DFT results

Within SevenNet-l3i5+D3(BJ) (machine-learned potential), LaBiO2I2 (space group P4mm, tetragonal) (remark: without LO-TO splitting) is found to have a highest phonon wavenumber at q = 0 (without LO–TO splitting) of 437 cm⁻¹.
Within r²SCAN+D3(BJ), RhO2F6 (space group P-1, triclinic) (pressurized to 2 GPa) (remark: without LO-TO splitting) is found to have a highest phonon wavenumber at q = 0 (without LO–TO splitting) of 1653 cm⁻¹.
Within DFT (PBEsol), wolframite-type ScTaO4 (space group P2/c) (+1% uniaxial strain along [100]) is found to have a computed bandgap of 4.1 eV.
YPd5Sb (space group P4/mmm, tetragonal) was studied in hybrid DFT (HSE06), where its computed bandgap equals 0.0 eV.
InGaS2 (space group Pmn21, orthorhombic) (-0.8% axial strain in the [010] direction) was studied in DFT (r2SCAN) (remark: without LO-TO splitting), where its highest phonon wavenumber at q = 0 (without LO–TO splitting) equals 374 cm⁻¹.
In3AlP4 (space group R3m) was studied in DFT (r2SCAN), where its unit-cell edge length a equals 4.098 angstrom, its c lattice constant equals 40.23 angstrom, its crystallographic density D_x equals 4.216 g cm⁻³ and its average nearest-neighbor distance ⟨d_NN⟩ equals 2.480 angstrom.
Within DFT (r2SCAN), Pb2ScNbO6 (space group P4/mmm, tetragonal) (lattice fixed to that of Pb2AlNbO6) is found to have a computed minimum direct band gap of 1.476 eV. In the lab, unstrained Pb2ScNbO6 (alloy, Pm-3m) shows a band gap of 3.2 eV (optical absorption edge).
Within DFT (r2SCAN), B3 AlP (+1% (110) biaxial strain, out-of-plane dimension fixed) is found to have a ΔE vs. the undeformed cell of 2.763 meV atom⁻¹ and an average of the two in-plane principal stresses (tension taken as positive) of 2.137 GPa.
Within PET-OMAD-S (machine-learned potential), BeAg2I4 (space group I-42m, tetragonal) is found to have a mean atomic volume of 34 Å³ per atom.
InAl2 (space group I4/mmm, tetragonal) was studied in DFT (PBEsol) (remark: doubtful), where its mean Fermi speed equals 11.46 10⁵ m/s.
Within DFT (r2SCAN), In2Ga4P3Sb3 (space group P3m1) (on the lattice of In2Ga4As3Sb3) is found to have a lowest zone-center optical phonon frequency (negative if imaginary) of 32.00 cm⁻¹.
Ge4SSe3 (space group R-3m) was studied in DFT (PBEsol), where its E_f equals -0.2 eV/atom.
Within MACE-MPA-0 (machine-learned potential), Ti2Nb (space group Cmcm) is found to have a mean atomic volume of 18 Å³ per atom.
CoB (space group Pnma, orthorhombic) ((010) in-plane biaxial strain of -3%) was studied in MACE-MPA-0 (machine-learned potential), where its ΔE vs. the undeformed cell equals 16.78 meV atom⁻¹ and its average of the two in-plane principal stresses (tension taken as positive) equals -12.37 GPa.
Within MACE-MPA-0 (machine-learned potential), LaNi2B2C (space group I4/mmm, tetragonal) is found to have an E_f of -0.5 eV/atom.
Au2CdSiS3Te (space group Cm, monoclinic) was studied in PET-MAD-S 1.6 (machine-learned potential), where its E_f equals -0.3 eV/atom.